With DFT-r2SCAN, we obtain for PdK2As2 (space group Cmcm) a shear modulus of elasticity of 13 GPa and a Young's modulus E of 32 GPa.
Calculations on Al2CTe (space group I-42d) with DFT-HSE06 yield a calculated VBM–CBM gap of 1.4 eV.
Calculations on In4Se3S (space group R3m) (carriers: electrons) with HSE06 without spin-orbit coupling, at 300 K yield a conduction-band density of states mass from HSE06 neglecting spin-orbit interaction of 0.15 m₀.
Calculations on epsilon-molybdic anhydride with r²SCAN+D4 yield a ρ_calc of 4.76 g/cm³ and a signed distance to the hull of all other phases (positive above) of 26 meV per atom. Experimentally, MoO3 (Pnma) has a density of 4.69 g/cm³ (298 K).
Calculations on RuLiF6 (space group R-3) with Boltzmann equation in the hybrid HSE06 yield an average phonon broadening relative to mode frequency at 300 K from the BTE with the HSE06 hybrid functional of 18.00 %.
With DFT-HSE06, we obtain for In4HgAs4Se (space group R3m) a V/N of 29 Å³/atom.
With an independent-particle absorption spectrum (r²SCAN+rVV10, shifted to HSE06's gap), we obtain for Ca3Al2O6 (space group R-3m) a calculated optical absorption edge minus bandgap of 0.58 eV, a birefringence (λ = 589 nm) of 0.021 and an index of refraction n for 589 nm light of 1.74. Experiment gives Ca3Al2O6 (cubic, Pa-3) a refractive index of 1.71 (clinker mineral).
With r²SCAN+rVV10, we obtain for InSn2S4 (space group C2/m) a formation energy from the elements of -0.5 eV per atom.
With DFT-r2SCAN, we obtain for PbCl2-type barium dichloride a formation energy from the elements of -2.9 eV per atom. As measured, BaCl2 (Pnma) has a formation enthalpy of -860.1 kJ/mol (298.15 K).
With DFT-r2SCAN, we obtain for Zr2Si (dizirconium silicide) (space group I4/mcm) a V/N of 19 Å³/atom. As measured, it has a volume of 19.39 Å³/atom (diffraction).
With DFT-r2SCAN, we obtain for Pd2RbSe3 (space group P-3m1) a B_0 of 25 GPa.
With DFT-r2SCAN, we obtain for MnMoN2 (space group Pbcm) a site magnetic moment (max.) of 3.81 μ_B, a magnetization of 0.00 T and a min(E_non-FM) − E_FM of -307 meV per magnetic atom.
With DFT-r2SCAN, we obtain for Th5Rh2 (space group C2/c) a r2SCAN logarithmically averaged phonon energy ħω_log of 7.9 meV, a defect-free London length λ_L with the r2SCAN functional of 98 nm, a clean-limit coherence length (r2SCAN) of 45 nm, a r2SCAN superconducting gap anisotropy on the Fermi surface of 17 % and a λ⟨ω²⟩ (r2SCAN) of 69 meV².
With a photodiode's simulation (drift-diffusion, with HSE06's gap and AMSET on r²SCAN's bands), we obtain for tetragonal YOF (space group P4/nmm) (remark: for evenly absorbed light, since the calculation absorbs none) a photodetector bandwidth of 0.69 GHz and a J_sat of 271.7 A/cm².
Calculations on ZnTi2N MAX phase with DFT-r2SCAN yield a r2SCAN resistivity of a square wire of width 8 nm at 300 K, including any spin-orbit correction of 41.0 micro-ohm cm, a Drude relaxation time at 300 K (r2SCAN, with any spin-orbit correction) of 10.6 fs, a phonon-limited resistivity at 77 K from the Ziman formula (r2SCAN, including any spin-orbit correction) of 5.39 micro-ohm cm, a plasma energy ħω_p calculated with r2SCAN, including any SOC shift of 3.65 eV, a d ln ρ_e-ph/dT at T = 300 K (r2SCAN, SOC-corrected where applicable) of 0.384 % per K and a r2SCAN electrical resistivity anisotropy ratio (max/min, including any SOC correction) of 2.20.
Calculations on Cr2SnTeO8 (space group Cmmm) with r²SCAN+U yield a shear modulus of elasticity of 113 GPa and a Young's modulus E of 289 GPa.
Calculations on CoTa2Si2 (space group C2/m) with r²SCAN+rVV10, from the Fermi surface yield a mean intraband plasma frequency of 2.02 eV.
Calculations on Hf2ScN2 (space group Immm) with DFT-r2SCAN yield a shear modulus of elasticity of 113 GPa and a Young's modulus E of 281 GPa.
With harmonic phonons in HSE06 (as a correction to r²SCAN's), we obtain for Li2S2 (lithium persulfide) (space group P4_2/mnm) a per-axis RMS thermal displacement of Li atoms at 298 K from HSE06 of 0.141 Å and a HSE06 Li-projected mean phonon frequency of 330 1/cm.
With r²SCAN+rVV10, we obtain for the (110) surface plane of Al6Sr4O12Se (space group I-43m) a γ_surf of 1.4 J m-2.
Calculations on MgNi4O8 (space group R-3m) with Boltzmann equation in r²SCAN+U yield a wave-like tunneling fraction of the lattice thermal conductivity at 300 K from the Boltzmann transport equation with r2SCAN+U of 1.00 % and a mean phonon Γ/ω at 300 K (r2SCAN+U BTE) of 0.60 %.
With DFT-r2SCAN, we obtain for the (01-13) surface plane of Hf4CN (space group P-3m1) an electron work function of 3.4 eV.
Calculations on Ni7Al (space group I4/mmm) with r²SCAN, with independent particles yield an optical constant k of the film at 193 nm of 1.98, an index of refraction of the film at 193 nm of 1.40 and a thickness for OD 3 at 193 nm of 55 nm.
Calculations on rock-salt barium monotelluride (space group Fm-3m) with r²SCAN+rVV10 yield a net magnetic moment μ of 0.0 μB per atom.
With DFT-r2SCAN, we obtain for NbCrBa2O6 (space group P6_3/mmc) a site magnetic moment (max.) of 2.27 μ_B, a magnetization of 0.00 T and a min(E_non-FM) − E_FM of -81 meV per magnetic atom.
Calculations on β-Ti3Au (space group Pm-3n) with G₀W₀@r²SCAN yield a G0W0 quasiparticle lifetime of electrons 2 eV above the Fermi level of 3.42 fs, a λ_IMFP of electrons at an energy of 2 eV (G0W0) of 0.8 nm, a λ_IMFP of electrons at an energy of 5 eV (G0W0) of 0.4 nm, a hot-hole lifetime at 2 eV (G0W0) of 2.1 fs and a hole λ_inel (2 eV, G₀W₀) of 0.8 nm.
Calculations on MoTi4C5 (space group R-3m) with DFT-r2SCAN yield a shear modulus of elasticity of 206.9 GPa and a Young's modulus E of 499 GPa.
With DFT-r2SCAN, we obtain for Cu3SI2 (space group Imm2) a formation energy from the elements of -0.2 eV per atom.
Calculations on Mg3CdS4 (space group Pmn21) (temperature: 300) with DFT-HSE06 yield a largest eigenvalue of the κ_l tensor at 300 K (HSE06 + BTE) of 9.67 W/mK, an orientation-averaged phonon thermal conductivity at 300 K excluding phonon-isotope scattering (BTE with the HSE06 hybrid functional) of 9.49 W/mK, a HSE06-BTE ratio of four-phonon to total scattering for heat-conducting modes at T = 300 K of 9.4 %, a phonon mean free path at which the normalized cumulative κ_L reaches 0.5 (BTE with HSE06, T = 300 K) of 139.5 nm, a κ_lat (a axis, 300 K, HSE06 BTE) of 9.61 W/mK and a lattice thermal conductivity along the b axis at 300 K from the Boltzmann transport equation with HSE06 of 8.32 W/mK.
Calculations on CsSbS2 (space group P2_1/c) with DFT-r2SCAN yield a calculated smallest valence-to-conduction band separation at the same k-point of 2.30 eV and a calculated fundamental gap including spin–orbit effects of 2.14 eV.
Calculations on Tc2Si (space group Pnma) (spin-orbit: if heavy) with linear response in r²SCAN yield an electron-phonon coupling strength of 0.85.
Calculations on Si (elemental silicon) with r²SCAN with spin-orbit coupling yield a band gap calculated with r2SCAN including spin-orbit coupling of 0.75 eV.